First-principles data

PBEsol run on Ta in Im-3m, +2% uniaxial strain along [001] finished: V/N = 17.8 Å³ per atom; vs measured: unstrained Ta (Im-3m): volume = 18.01 Å³/atom (diffraction)
PBEsol run on WH (tungsten monohydride) in P63/mmc, -3% isotropic strain within the (0001) plane finished: V/N = 8.4 Å³ per atom
PBEsol run on Cs3Rb3Cl2Br4 in C2 finished: V/N = 41.4 Å³ per atom
r²SCAN run on rock-salt ZrN in Fm-3m, -0.8% biaxial strain in the (111) plane finished: V/N = 12.0 Å³ per atom; vs measured: unstrained ZrN (Fm-3m): volume = 11.99 Å³/atom (diffraction)
r²SCAN run on RbScS2O8 in P-3m1 finished: V/N = 15.9 Å³ per atom
PBEsol run on cotunnite hafnia in Pnma, +2.4% isotropic strain within the (001) plane finished: V/N = 10.1 Å³ per atom; vs measured: unstrained HfO2 (P21/c): volume = 11.53 Å³/atom (diffraction)
HSE12s run on Y3AuZn2 in P-3m1 finished: V/N = 23.3 Å³ per atom
vdW-DF-cx run on CsMgI3 (cesium magnesium iodide) in P63/mmc finished: V/N = 40.1 Å³ per atom
PBEsol run on Na2ScMnSe4 in P2/m finished: V/N = 21.5 Å³ per atom
PET-OMat-S (machine-learned potential) run on ordered MgScMo0.5W0.5O4 in C2/m (remark: not the ground state; doubtful: it relaxed to a cell whose proportions differ from the given one's by over 8%) finished: V/N = 12.5 Å³ per atom
PBEsol run on MgB2GeO6 in R-3 finished: V/N = 8.7 Å³ per atom
PBEsol run on Ba2MgInAl6 in C222 finished: V/N = 24.3 Å³ per atom
PBEsol run on LaScO3 in R-3 finished: V/N = 14.1 Å³ per atom; vs measured: LaScO3 (Pnma): volume = 13.31 Å³/atom (diffraction)
PET-OMat-S (machine-learned potential) run on ordered Ga2Te2.5Se0.5 in P1 finished: V/N = 32.2 Å³ per atom
PET-OMat-S (machine-learned potential) run on Ti2V3Ni in R-3m finished: V/N = 14.3 Å³ per atom
HSE06 run on chalcopyrite zinc tin antimonide, +1.5% isotropic strain within the (110) plane finished: V/N = 32.4 Å³ per atom
LDA run on TiNbMn4 in F-43m (remark: doubtful) finished: V/N = 12.1 Å³ per atom
PET-OMAD-S (machine-learned potential) run on Cu4TiTe3S in Cm finished: V/N = 21.3 Å³ per atom
HSE06 run on Nb5Al in Cmmm finished: V/N = 17.5 Å³ per atom
r²SCAN run on Mg2CdHgSe4 in Pm, +1.5% biaxial strain in the (100) plane finished: V/N = 29.4 Å³ per atom
PET-OMAD-S+D3(BJ) (machine-learned potential) run on ordered Cs1.5Rb0.5PdSe2 in C2 finished: V/N = 28.7 Å³ per atom
MACE-MPA-0 (machine-learned potential) run on L12 MnNi3, +1.6% isotropic strain within the (001) plane finished: V/N = 11.6 Å³ per atom; vs measured: unstrained MnNi3 (Pm-3m): volume = 11.60 Å³/atom (diffraction)
TM run on ordered Mg0.75Zn0.25O in P4/mmm, uniaxial strain ε = -3% along [100] finished: V/N = 9.3 Å³ per atom
MACE-MPA-0 (machine-learned potential) run on Li7Sb in P-6m2 finished: V/N = 18.6 Å³ per atom
PBEsol run on V8Au in I4/mmm, -2% biaxial strain in the (001) plane finished: V/N = 13.1 Å³ per atom
PET-MAD-S 1.6 (machine-learned potential) run on ordered In0.2Ga0.2Al0.6As in R3m finished: V/N = 24.0 Å³ per atom
MS2 run on Nb2MoRh in Fm-3m finished: V/N = 16.3 Å³ per atom
HSEsol+SOC run on MgCu2SiSe3Te in Cm finished: V/N = 22.9 Å³ per atom
PET-OMAD-S (machine-learned potential) run on Rb2LiInF6 in Fm-3m finished: V/N = 14.8 Å³ per atom
r²SCAN run on Ca2ZnWO6 in I4/m finished: V/N = 11.7 Å³ per atom
PBEsol run on Ba2CaB2Se4S2 in P-1 finished: V/N = 25.3 Å³ per atom
rigid-ion Morse (force field) run on ordered Ge0.75Sn0.25O2 in Pmmm finished: V/N = 10.0 Å³ per atom